crystal	space group	system	method	result	experiment
kagome-staircase Ni₃V₂O₈	-	gold dopant on a nickel site (site 2 of 2), 1/6 substitution	r2SCAN+rVV10	calculated largest energy gap near the Fermi level 0.496 eV; calculated HOMO-LUMO energy gap ΔE_HL 0.496 eV	undoped Ni3V2O8 (Kagome staircase, Cmce): band gap 2.29 eV (single crystal, 300 K, optical absorption)
Cd₃Hg₃S₂Te₄	No. 6	chlorine dopant on a tellurium site (site 2 of 4), 1/8 substitution	PET-MAD-S 1.6 (machine-learned potential)	substitution energy -0.6 eV	-
BN	F-43m	-	r2SCAN	a-axis lattice constant 3.613 Å	a = 3.62 Å (zincblende, 298 K)
orthorhombic WP₂	-	-	r2SCAN	density of electronic states g(E) within roughly 0.4 eV on either side of the Fermi level 0.169 states/eV per atom	-